Computed values

## ScW₂B₄ (space group Immm)
r²SCAN+rVV10+SOC results
N(E) within ~0.2 eV of E_F: 0.189 states/eV per atom

## CsCl-type RuAl, +0.75% biaxial strain in the (110) plane
LDA results
N(E) within ~0.2 eV of E_F: 0.767 states/eV per atom
mean magnitude of the group velocity on the Fermi surface: 5.733 10⁵ m/s
E(ε) − E(0): 1.863 meV/atom
⟨σ_∥⟩ (tension positive): 3.223 GPa

## NbVPd₂ (space group P4/mmm), on the lattice of TaNbPd2
optB88-vdW results
N(E) within ~0.2 eV of E_F: 1.076 states/eV per atom
mean magnitude of the group velocity on the Fermi surface: 3.496 10⁵ m/s

## Nb3CrC4 (space group Pm-3m), +2% biaxial strain in the (001) plane
AM05 results
net spin moment: 0.3 Bohr magnetons per atom

## Ra3Sr3S2O4 (space group P-1)
PBEsol results
remark: without LO-TO splitting
highest optical phonon frequency at Γ: 363 1/cm

## InAl₅N₄As₂ (space group R3), +1.6% biaxial strain in the (0001) plane
PET-OMAD-S (machine-learned potential) results
mean atomic volume: 16 Å^3/atom

## In₂Te (space group Cmcm)
PET-OMat-S (machine-learned potential) results
formation energy from the elements: -0.2 eV/atom
observed: In2Te (phase not stated): formation enthalpy -0.275 eV/atom (298 K)

## PdF₄ (space group Fdd2)
HSE03 results
remark: doubtful
mean atomic volume: 13 Å^3/atom
observed: volume 12.57 Å³/atom (diffraction)

## VPdPt₂ (space group P4/mmm)
PBEsol results
mean atomic volume: 14 Å^3/atom

## Pb5Se4Te (space group R3m)
HSE06 results
mean atomic volume: 34 Å^3/atom

## VRuNiAu (space group Pmmm), on the lattice of VRuPtAu
r2SCAN results
remark: doubtful
net spin moment: 0.1 Bohr magnetons per atom

## Ga₄AlBN₆ (space group R3), +1% uniaxial strain along [0001]
r2SCAN results
remark: without LO-TO splitting
highest optical phonon frequency at Γ: 792 1/cm

## Ga₃Ge (space group Fm-3m)
HSE06 results
bulk modulus: 60 GPa

## SbInSe2 (space group Cm)
PET-OMAD-S (machine-learned potential) results
remark: without LO-TO splitting
highest optical phonon frequency at Γ: 167 1/cm

## PdNiIn2 (space group P4/mmm)
MS2 results
N(E) within ~0.2 eV of E_F: 0.371 states/eV per atom
mean magnitude of the group velocity on the Fermi surface: 8.290 10⁵ m/s

## LuAgOS (space group Cmme), on the lattice of LuAuOS
r2SCAN results
remark: without LO-TO splitting
highest optical phonon frequency at Γ: 536 1/cm

## half-Heusler TiPtGe, at 3 GPa
GW (G0W0@HSE06) results
calculated band gap: 1.5 eV

## WPt₂Ni (space group I-4m2)
HSE06 results
N(E) within ~0.2 eV of E_F: 0.445 states/eV per atom
mean magnitude of the group velocity on the Fermi surface: 5.555 10⁵ m/s

## TiZrTaS6 (space group P3m1)
PBEsol results
N(E) within ~0.2 eV of E_F: 0.347 states/eV per atom

## ZnSb₂Se (space group R3m), on the lattice of ZnSb2Te
rVV10 results
remark: without LO-TO splitting
highest optical phonon frequency at Γ: 183 1/cm

## Mg2AuCu (space group P4/mmm)
PBEsol results
lowest ω_opt(Γ) (< 0 if imaginary): 45.87 1/cm

## SnSi₃ (space group P-3m1)
LDA (VWN) results
calculated band gap: 0.0 eV

## LaHfNbO6 (space group P-31c), +1% biaxial strain in the (0001) plane
r2SCAN results
lowest ω_opt(Γ) (< 0 if imaginary): 66.41 1/cm
average electronic part of the relative permittivity: 4.329
mean long-wavelength refractive index: 2.080
Δn (n_e − n_o): -0.198

## ScAuAg (space group I4mm)
PBEsol results
remark: without LO-TO splitting
highest optical phonon frequency at Γ: 224 1/cm

## Sc₃AlO (space group Pmmm)
MACE-MPA-0 (machine-learned potential) results
formation energy from the elements: -1.4 eV/atom

## Cd2MnI5Cl (space group Cm)
LDA results
net spin moment: 0.6 Bohr magnetons per atom

## Cs₂NaAlBrF₅ (space group I4mm)
r²SCAN+D3(BJ) results
hole effective mass m_h* harmonically averaged over directions: 1.022 m₀
Γ-point frequency of the computational cell's topmost phonon branch: 590.2 1/cm

## Mg₂Bi₂S₄IBr (space group Cm)
PET-MAD-S 1.6 (machine-learned potential) results
aggregate shear-wave velocity V_S: 2.109 km/s
elastic Debye temperature θ_D: 237.6 K

## Sn₂Pt₂S₆TeSe (space group Cm)
rVV10 results
mean atomic volume: 23 Å^3/atom

## KSrMg₄ (space group F-43m)
r2SCAN results
density: 1.907 g cm⁻³
mean nearest-neighbour distance: 3.435 Å
cell length a: 9.205 Å
average distance from the K site to its 16 nearest neighbors: 3.860 Å

## RbLiCl₂ (space group P4/nmm), +2.4% uniaxial strain along [001], other dimensions held
PBEsol+D3(BJ) results
calculated band gap: 4.6 eV

## LaTaC₂ (space group R-3m)
HSE12 results
calculated band gap: 0.0 eV